[PBEsol+DMFT] V3PtB4 (Pmmm, No. 47), +3% (001) biaxial strain, out-of-plane dimension fixed: largest long-lived d-shell local moment in the paramagnetic state = 0.354 μB, largest equal-time local magnetic moment of any d shell = 1.853 μB, quasiparticle mass renormalization = 1.299
[hybrid DFT (HSE06)] TiMoTaO6 (P-31c, No. 163), uniaxial strain ε = +1.5% along [11-20]: calculated band gap E_g = 1.65 eV
[DFT (PBEsol)] Yb3Ag2HgGe3 (Ima2): E_f = -0.57 eV/atom
[DFT (r2SCAN)] CsGeBiBr6 (P312, No. 149): Voigt–Reuss–Hill shear modulus = 3.61 GPa, modulus of elasticity (Hill average) = 9.80 GPa, elastic tensor component C11 = 20.57 GPa, elastic tensor component C12 = 12.43 GPa, elastic tensor component C13 = 8.99 GPa
[HSE06+D3] Bi6Se4S2Te3 (P-1, No. 2): calculated minimum vertical band gap = 1.556 eV, configurational energy (Cm ordering taken as zero) = -0.082 meV atom⁻¹
[LDA (VWN)] CrFe2Al (F-43m) (remark: doubtful): electronic density of states near the Fermi level (within about 0.2 eV) = 0.892 states/eV per atom, mean carrier speed at the Fermi energy = 2.081 10⁵ m/s, DOS spin polarization near E_F = -34.57 %, largest on-site spin moment = 2.298 μB
[DFT (PBEsol)] Pt3AgCd2 (P4/mmm): elastic tensor component C33 = 217.9 GPa, elastic tensor component C44 = 75.49 GPa, Voigt-Reuss-Hill Poisson ratio ν_VRH = 0.358, v_L (polycrystal) = 4.022 km s⁻¹, transverse sound velocity v_t of the polycrystalline aggregate = 1.893 km s⁻¹, Debye characteristic temperature from elastic data = 249.9 K
[DFT (PBEsol)] SrIrGe3 (I4mm, No. 107), uniaxial strain ε = +1.5% along [110]: volume = 20.1 Å^3/atom
[PET-OMat-S (machine-learned potential)] VFe2Pd6 (Fmmm, No. 69), uniaxial strain ε = -1% along [001]: E_strained − E_unstrained = 0.492 meV atom⁻¹, σ_uniaxial (tensile > 0) = -1.089 GPa
[PET-OMat-S (machine-learned potential)] MgAu2Ga (Fm-3m, No. 225): volume = 17.7 Å^3/atom [expt.: MgAu2Ga (P63/mmc): volume 17.91 Å³/atom (297 K, diffraction)]
[DFT (r2SCAN)] B2 IrAl, uniaxial [001] strain of +1.5%, laterally clamped: E_strained − E_unstrained = 3.724 meV atom⁻¹, σ_uniaxial (tensile > 0) = 5.191 GPa
[HISS] Pd5Ag2Te (I4mm, No. 107): electronic density of states near the Fermi level (within about 0.2 eV) = 0.222 states/eV per atom
[DFT (r2SCAN)] MnFe3Co3 (Fmm2, No. 42), uniaxial [010] strain of +2.4%, laterally clamped: net spin moment = 2.50 μB per atom
[hybrid DFT (HSE06)] MoBiF6 (R-3, No. 148): calculated band gap E_g = 3.48 eV
[optPBE-vdW] ZrPt6Cu (P4/mmm): reflectance (589 nm) = 63.17 %, index of refraction at 589 nm = 4.635, k (589 nm) = 4.311, index of refraction at 193 nm = 1.349, k (193 nm) = 1.878
[DFT (r2SCAN)] ordered Hg0.4Zn0.6Te (I-4m2, No. 119), +3% isotropic strain within the (001) plane: lattice parameter along the a axis = 4.570 Å, cell length c = 30.55 Å, density = 6.431 g cm⁻³, mean NN distance = 2.733 Å, minimum first-shell distance around Te = 2.686 Å, largest Te–ligand distance in the first coordination shell = 2.841 Å
[EV93] CsSe3 (P-1, No. 2): hole effective mass (harmonic mean over directions) = 2.225 m₀
[PET-OMat-S+D3(BJ) (machine-learned potential)] Ti3Pt2NiGe3 (P3m1, No. 156): Voigt–Reuss–Hill shear modulus = 66.48 GPa, modulus of elasticity (Hill average) = 174.9 GPa, elastic tensor component C11 = 251.9 GPa, elastic tensor component C12 = 115.2 GPa, elastic tensor component C13 = 104.3 GPa, elastic tensor component C33 = 272.1 GPa
[SevenNet-0 (machine-learned potential)] BaLa2PdO5 (P4/mbm): E_f = -2.68 eV/atom
[OFR2] CaSbAsO6 (P-31m, No. 162): average electron effective mass = 0.47 m₀
[DFT (PBEsol)] Eu2O2Se (P-3m1, No. 164): electronic density of states near the Fermi level (within about 0.2 eV) = 1.929 states/eV per atom, DOS spin polarization near E_F = 98.53 %, largest on-site spin moment = 6.111 μB
[DFT-LDA] KBaMo6Se6 (P-6, No. 174): electronic density of states near the Fermi level (within about 0.4 eV) = 0.356 states/eV per atom
[rVV10] C2I4O2Pt2 (C2/c, No. 15) (remark: doubtful): average electron effective mass = 1.97 m₀
[WC] In2Ga3As4Sb (I-4m2), -1% uniaxial strain along [100]: calculated band gap E_g = 0.00 eV